Simulation summary

We ran r2SCAN+rVV10 on Ba2InSbSe5 [Cmc21] and found that its mean atomic volume is 29.9 Å³ per atom. In the lab, it shows a volume of 29.56 Å³/atom (153 K, diffraction). We ran optB88-vdW on alpha-C2SiTi3 and found that its lattice parameter along the a axis is 3.078 Å and its c-axis length is 17.684 Å. In experiments on it, a = 3.066, c = 17.63 Å (powder X-ray diffraction). When LuCd4O(BO3)3 [Cm] is calculated with HSE06, the formation energy from the elements is -2.10 eV per atom. When hexagonal Mn3Ge [P63/mmc] is calculated with HSE06, the total magnetic moment per atom is 1.06 Bohr magnetons per atom. In experiments on Mn3Ge (D0_22, I4/mmm), the saturation moment per atom is 0.23 μB (298 K, composition Mn3.4Ge). When willemite-type GeO4Zn2 is calculated with optB88-vdW, the calculated bandgap is 2.01 eV. Measurements on it find a band gap of 4.9 eV (300 K). We ran G0W0@HSE06 on NbI5 [P-1] (on the r2SCAN+rVV10 structure) and found that its calculated minimum direct band gap is 1.77 eV. We ran r2SCAN+D4 on CePt [Cmcm] and found that its formation energy from the elements is -1.18 eV per atom. Experimentally, it has a formation enthalpy of -207.6 kJ/mol, or -1.076 eV/atom (298 K, high temperature calorimetry). We ran r2SCAN+D4 on O18Pb2Se5V3 [Pnma] and found that its formation energy from the elements is -1.53 eV per atom. When delafossite AlCuO2 [R-3m] is calculated with PBE+D3, the total (electronic + ionic) dielectric constant is 9.6. In the lab, it shows a static permittivity of 5.5 (single crystal, along c, polarized infrared reflectance). When pyrite-type NiS2 is calculated with PBE0, the C33 is 180 GPa, the C44 is 66.7 GPa and the C66 is 66.7 GPa. When CsGeI3 [R3m] is calculated with r2SCAN-L, the mean atomic volume is 44.5 Å³ per atom. In the lab, it shows a volume of 42.79 Å³/atom (293 K, diffraction). When Sr3Cu2Sc2O5S2 [I4/mmm] is calculated with revTPSS, the mean atomic volume is 15.2 Å³ per atom. Experiment gives it a volume of 15.42 Å³/atom (diffraction). When ClNa is calculated with r²SCAN, the rigidity modulus μ of the isotropic aggregate is 17.2 GPa, the isotropic modulus of elasticity E is 42.6 GPa, the isotropic Poisson's ratio is 0.243, the C11 is 59.7 GPa, the C12 is 11.7 GPa and the C13 is 11.7 GPa. Experimentally, it has a shear modulus of 14.71 GPa (300 K), a Young's modulus of 38 GPa (cubic, polycrystal, 293 K), a Poisson's ratio of 0.26 (rocksalt), a C11 of 48.7 GPa (single crystal, 300 K) and a C12 of 12.6 GPa (single crystal, 300 K, adiabatic, ultrasonic). When SSeZr [P3m1] (cell and ions relaxed in r2SCAN+rVV10) is calculated with HSE06, the calculated bandgap is 1.32 eV. In the lab, SSeZr (P-3m1) shows a band gap of 1.46 eV (single crystal, n-type, approximate). We ran r²SCAN on rhombohedral Sb and found that its longitudinal sound speed is 3.24 km/s, its transverse sound velocity vt is 1.97 km/s and its Debye temperature is 193 K. Experimentally, it has a longitudinal speed of sound of 3420 m/s, a transverse speed of sound of 1800 m/s, or 1.8 km/s (295 K) and a Debye temperature of 200 K (calorimetric, heat capacity Debye fit). We ran PBE0 on In4Se3 [Pnnm] and found that its calculated minimum direct band gap is 1.42 eV. Experimentally, it has a band gap of 0.65 eV.